| formula | case | method | bulk resistivity at room temperature [μΩ-cm] | experiment |
|---|---|---|---|---|
| tetragonal diplatinum silicide | under an applied pressure of 1.5 GPa | PBEsol | 4.1 | Pt2Si (I4/mmm): resistivity 35.2 μΩ cm (film, 295 K, four-point probe) |